GaInN₂ [P4̄m2], under biaxial strain of -2% in the (100) plane; HSE06; calculated direct gap Eg,dir 1.418 eV; vs experiment: In0.5Ga0.5N (alloy, wurtzite, P63mc): band gap = 1.75 eV (film, 295 K, optical absorption)
LaHf2NbO8 [I-4]; MVS; calculated direct gap Eg,dir 4.223 eV